Formula	Space group	System	Theory	Remark	Result	lab value
La₃HgO (lanthanum mercury oxide)	Imma	-	r2SCAN+rVV10	-	mean atomic volume 25.5 Å^3/atom	-
Zn₂GeS₄	I-4	temperature: 300, bands: hse06, carriers: electrons, doping: 19	AMSET without the carriers' screening of phonons (r2SCAN's bands fitted to HSE06's, with spin-orbit coupling)	-	Seebeck coefficient calculated with AMSET at 300 K and an electron concentration of 10¹⁹ cm⁻³ -139 uV/K; maximum n-type power factor at 300 K (AMSET) 2.5 μW/(cm K²); maximum n-type power factor along the best axis at 300 K (AMSET) 2.7 μW/(cm K²); n-type power factor anisotropy at 300 K (AMSET, best-axis peak over worst-axis value at the same doping) 1.2; ZT at optimal n-type doping (T = 300 K, assumed κ_L) 0.07	-
HgBeTe₂ (mercury beryllium telluride)	I-42d	-	Boltzmann equation in r2SCAN	-	relative coherence contribution to the lattice thermal conductivity at 300 K (r2SCAN) 5.32 %; ratio of largest to smallest principal lattice thermal conductivity at 300 K from the phonon Boltzmann equation at the r²SCAN level 1.17; minimum principal component of κ_ph(300 K) from the BTE at the r²SCAN level 1.47 W m-1 K-1; mean relative phonon linewidth at 300 K (r2SCAN) 2.5 %; κ_l,avg (300 K, phonon BTE, r2SCAN) 1.63 W m-1 K-1	-
CdGaON	Pca2₁	-	r2SCAN meta-GGA	-	volumetric mass density 6.55 g cm⁻³; ΔE vs. competing phases 50 meV/atom; cohesive energy (E_coh) 3.79 eV/atom	-
MgHgSi₂P₄(1 0 2) surface	I-4	-	r2SCAN meta-GGA	-	specific surface energy 0.83 J/m²	-
ZnBeSi₂N₄	I-4	-	HSE06 hybrid DFT	-	calculated bandgap 4.79 eV	-
Y4Bi3Te	R-3m	-	r2SCAN, from the optical spectrum	-	Drude plasma energy ħω_p 3.20 eV	-
intermetallic Sc₅In	Cmcm	-	GGA-PBEsol	-	volumetric mass density 4.12 g cm⁻³; ΔE vs. competing phases 17 meV/atom; D(E_F) 1.62 per eV per atom	-
NiGeTeO6	P42nm	double counting: following, bands: r2scan, kelvin: 600, wavelength: 633	r2SCAN+DMFT at 600 K with no U on the anions, paramagnetic, at long wavelengths	-	long-wavelength refractive index from DMFT 2.17	-
Tl2CeCu2S4	C2/m	wavelength: 850, thickness: 1500, diameter: 30, bias: 3, gap: HSE06, bands: hse06	AMSET (on HSE06's bands)	-	μ_n (photodiode) 0.4 cm² V⁻¹ s⁻¹; μ_p in the photodiode 3.4 cm² V⁻¹ s⁻¹	-
CuCd₂InSe₄ (copper cadmium indium selenide)	I-42m	-	r2SCAN+rVV10	-	shear modulus 18 GPa; modulus of elasticity 49 GPa	-
half-Heusler ZrPtSn	-	-	HSEsol	-	static k value 18.4	-
Ru3AlSi2	Pmma	-	r2SCAN meta-GGA	-	mean atomic volume 12.6 Å^3/atom	-
monoclinic scandium oxide fluoride	-	-	r2SCAN0	-	mean atomic volume 11.3 Å^3/atom	volume = 11.46 Å³/atom (diffraction)
Mg₂Ga₂Se₅ (magnesium gallium selenide)	P-3m1	-	an optimally tuned hybrid (PBE-based, with a spin-orbit correction)	-	calculated difference between the minimum direct gap and the fundamental gap with the optimally tuned hybrid functional 0.00 eV	-
CdSnAsP(1 0 1) surface	I2₁2₁2₁	-	r2SCAN meta-GGA	-	specific surface energy 0.62 J/m²	-
Ba₂ThS₆ (barium thorium sulfide)	P4₂/nmc	gap: G0W0	MPB, on r2SCAN+rVV10 with the gap of G₀W₀@r2SCAN	-	short-wavelength limit of anomalous group-velocity dispersion in a waveguide 658 nm	-
HfIrZn	Cmcm	-	r2SCAN, with independent particles	-	k_film(248 nm) 2.40; thin-film refractive index (n) at λ = 248 nm 2.34	-
Cu₂ZnSiTe₂Se₂	Fmm2	-	strained cells' levels (r2SCAN, without spin-orbit coupling)	-	deformation potential constant E_1 for electrons 4.0 eV	-
MgZnS₂ (magnesium zinc sulfide)	Pna2₁	temperature: 600, bands: hse06, carriers: holes, doping: 19	phonons at Γ and the response to a field (r2SCAN+rVV10)	-	static dielectric constant used in AMSET 7.3; effective polar-mode energy E_po 47 meV	-
AgZn₂InTe₄ (silver zinc indium telluride)	I-42m	temperature: 300, mass of: Ag, mass: 63.5	Boltzmann equation in r2SCAN, with Ag's mass set to 63.5	-	share of κ_lat due to interband phonon tunnelling at 300 K (r2SCAN, Boltzmann equation, mass substitution on one element) 2.00 %; r2SCAN BTE 4ph share of heat-carrying phonon scattering at T = 300 K with mass substitution on one element 23.0 %; phonon mean free path at 50% cumulative lattice thermal conductivity at 300 K (BTE, r2SCAN, one element's mass changed) 115.3 nm; κ_ph,a (300 K, r2SCAN BTE, modified mass for one atomic species) 5.13 W m-1 K-1; κ_L along b at 300 K (r2SCAN, phonon BTE, modified mass for one element) 5.13 W m-1 K-1; r²SCAN Boltzmann transport lattice thermal conductivity κ_lat along c at 300 K with an artificial mass for one element 4.86 W m-1 K-1	-
SnP₄O₁₂(1 0 1) surface	Pbcn	-	r2SCAN meta-GGA	-	specific surface energy 0.84 J/m²	-
MgRuO₄ (magnesium ruthenium oxide)	P2/c	-	Meep, on r2SCAN with the gap of HSE06	-	wire-grid polarization extinction ratio (PER) at 365 nm 15.1 dB; optical transmittance of the wire grid at a wavelength of 365 nm 71 %	-
Ni₅Si₃ (nickel silicide)	P6₃/mcm	-	anisotropic Eliashberg theory in r2SCAN	-	r2SCAN superconducting critical temperature from the anisotropic Eliashberg equations with any spin–orbit coupling (SOC) correction applied 0.0 K	-
Y₄ZrN₅ (yttrium zirconium nitride)	C2/m	-	r2SCAN meta-GGA	-	shear modulus 139 GPa; modulus of elasticity 334 GPa	-
BaCdO₂ (barium cadmium oxide)	Pnma	-	the Bethe-Salpeter equation for an X-ray absorption spectrum (on r2SCAN's bands)	at one of O's 2 sites	BSE absorption cross-section at the first O K-edge peak 1.33 Mb	-
fcc praseodymium	-	-	r2SCAN+rVV10	-	K_0 32 GPa	Pr (P63/mmc): bulk modulus = 29 GPa (293 K, adiabatic)
intermetallic Zr₂Ni(1 0 5) surface	I4/mmm	-	r2SCAN meta-GGA	-	specific surface energy 1.88 J/m²	-
intermetallic NbCu₂	P6/mmm	-	r2SCAN meta-GGA	-	volumetric mass density 9.02 g cm⁻³; ΔE vs. competing phases -19 meV/atom; cohesive energy (E_coh) 4.75 eV/atom; D(E_F) 0.25 per eV per atom	-
Th₂Au₃Al₄Si₂ (thorium gold aluminum silicide)	Cmmm	-	r2SCAN meta-GGA	-	K_0 126 GPa	-
defect chalcopyrite zinc aluminum telluride	-	temperature: 300, grain: 20	Boltzmann equation in PET-MAD, on a structure that the potential relaxed and DFT didn't	-	mean phonon thermal conductivity κ_ph at 300 K from the Peierls-Boltzmann equation with a learned interatomic potential 6.69 W m-1 K-1; maximum directional lattice thermal conductivity κ_lat at T = 300 K (BTE with MLIP force constants) 7.12 W m-1 K-1; lowest directional lattice thermal conductivity at 300 K from the Boltzmann transport equation with a machine-learning interatomic potential 6.47 W m-1 K-1; anisotropy factor κ_lat(max)/κ_lat(min) at T = 300 K from the BTE with MLIP force constants 1.10; average lattice thermal conductivity without isotope scattering at 300 K from the Boltzmann transport equation with a machine-learned interatomic potential 6.93 W m-1 K-1; mode-averaged relative phonon linewidth ⟨Γ/ω⟩ (MLFF + BTE, 300 K) 0.70 %	-
zinc pyroarsenate	C2/m	-	an optimally tuned hybrid (PBE-based)	-	optimally tuned short-range exact-exchange fraction 29.1 %; spread Ω of the Wannier function used in the optimal tuning 0.83 Å²	-